Computed values

- Cs$_5$RbI$_6$ (space group P2/m): WC bulk modulus 14 GPa
- Au$_2$Na (space group Fd$\bar{3}$m): MACE-MPA-0 (machine-learned potential) lowest optical phonon at the zone centre (negative if imaginary) 48.37 cm⁻¹
- BaSrNiWO$_6$ (space group F$\bar{4}$3m), -1.6% uniaxial strain parallel to [001]: PBEsol+U largest spin moment on one atom 1.712 μB
- Ti$_3$Ni$_3$Ge$_2$Si (space group P$\bar{6}$): r²SCAN volume 13 Å³ per atom
- AuCu$_9$Ga$_2$ (space group P3m1), +0.8% isotropic strain within the (0001) plane: PET-OMAD-S (machine-learned potential) volume 13 Å³ per atom
- C40 tantalum disilicide (space group P6$_4$22): PET-OMAD-S (machine-learned potential) volume 14 Å³ per atom; vs experiment: volume 14.47 Å³/atom (diffraction)
- wurtzite cadmium selenide, -0.8% isotropic strain within the (11$\bar{2}$0) plane: HSE06@PBE theoretical band gap 1.4 eV; vs experiment: unstrained CdSe (P63mc): band gap 1.75 eV (298 K)
- cubic perovskite calcium stannate (space group Pm$\bar{3}$m): GW (G0W0 from PBEsol) theoretical band gap 3.4 eV; vs experiment: CaSnO3 (Pnma): optical gap 4.44 eV (at an unstated temperature)
- Co$_2$Si$_5$ (space group P4/mmm): MACE-MPA-0 (machine-learned potential) formation energy -0.2 eV per atom
- ordered CdS$_{0.5}$Se$_{0.25}$Te$_{0.25}$ (space group R3m): PET-OMat-S (machine-learned potential) volume 29 Å³ per atom
- ordered Hf$_{0.125}$Ti$_{0.875}$Si (space group Cm), -2.4% uniaxial strain parallel to [010]: PET-OMat-S (machine-learned potential) energy relative to the unstrained cell 5.068 meV/atom, uniaxial stress, positive in tension -4.404 GPa
- CuO (space group P42/mmc), +4.5% shear strain between [110] and [001]: r²SCAN lowest optical phonon at the zone centre (negative if imaginary) 177.1 cm⁻¹
- CdInScO$_4$ (space group R3m): SevenNet-l3i5 (machine-learned potential) (remark: without LO-TO splitting) highest zone-center phonon 560 cm⁻¹
- La$_2$ScAlO$_6$ (space group P4/mmm): GGA-PBE formation energy -3.3 eV per atom
- silica (SiO$_2$) (space group P6$_3$22): PBE0 theoretical band gap 8.0 eV; vs experiment: SiO2 (P3221): optical gap 8.5 eV (the onset of absorption, not the exciton's peak, at 80 K, by optical absorption, on a single crystal)
- Bi3V3N8 (space group Pm), -0.8% uniaxial strain along [100]: PET-OMat-S (machine-learned potential) volume 16 Å³ per atom